Calculated properties

r2SCAN predicts that sodium vanadium trioxide (NaVO3) (Cmcm, orthorhombic) has a volume per atom of 14.6 Å³/atom. Measurements on NaVO3 (Cc) find a volume of 13.74 Å³/atom (diffraction).